Calculated properties

* TiO$_{2}$ (space group P4$_{2}$/nmc): hybrid DFT (HSE06) theoretical smallest direct gap 4.099 eV; vs measured: TiO2 (anatase, I41/amd): smallest direct gap = 3.5 eV
* ordered In$_{0.5}$Ga$_{0.5}$Sb (space group P3m1): PBEsol+D3 V/N 31.5 Å³ per atom
* Y$_{2}$InN$_{3}$ (space group P-3m1): GW (G0W0 from LDA) theoretical smallest direct gap 2.940 eV
* ordered SrHf$_{0.5}$Ti$_{0.5}$O$_{3}$ (space group Fm-3m), +2% biaxial strain in the (001) plane: DFT (PBEsol) (remark: doubtful) strain-induced change in total energy 11.50 meV per atom
* NaReO4 (space group I41/a), +1.2% biaxial strain in the (001) plane: DFT (PBEsol) (remark: without LO-TO splitting) highest phonon wavenumber at q = 0 (without LO–TO splitting) 961 cm-1
* theta-Al$_{2}$O$_{3}$ (space group C2/m), +1.6% uniaxial strain along [010], other dimensions held: BLYP+D3(BJ) electron effective mass 0.40 m_0
* Zr4HfO10 (space group R-3m), +2% biaxial strain in the (0001) plane, other dimensions held: DFT (PBEsol) average nearest-neighbor distance ⟨d$_{NN}$⟩ 2.199 angstrom, minimum first-shell distance around Hf 2.184 angstrom, maximum distance from Hf to its first-shell neighbors 2.224 angstrom
* PtCu$_{3}$ (space group Pm-3m): DFT (r2SCAN) B$_{0}$ 188 GPa
* MnTe (space group Fm-3m): DFT-LDA (remark: not the ground state) V/N 21.8 Å³ per atom; vs measured: MnTe (P63/mmc): volume = 25.25 Å³/atom (diffraction)
* In$_{3}$Ga$_{3}$S$_{2}$Se$_{4}$ (space group Cm), -3% uniaxial strain along [100], other dimensions held: SevenNet-0+D3(BJ) (machine-learned potential) strain-induced change in total energy 3.324 meV per atom, σ (uniaxial, tension positive) -1.397 GPa
* CrCo$_{2}$Ge (space group Fm-3m), at 8 GPa: DFT (PBEsol) cell length a 5.598 angstrom, density 9.182 g/cm3, average nearest-neighbor distance ⟨d$_{NN}$⟩ 2.424 angstrom, mean bond length between the Cr site and its 8 nearest neighbours 2.424 angstrom
* ZnN$_{4}$H$_{8}$Br$_{2}$ (space group C2/m), +1% biaxial strain in the (001) plane: DFT-LDA theoretical band-gap energy 4.23 eV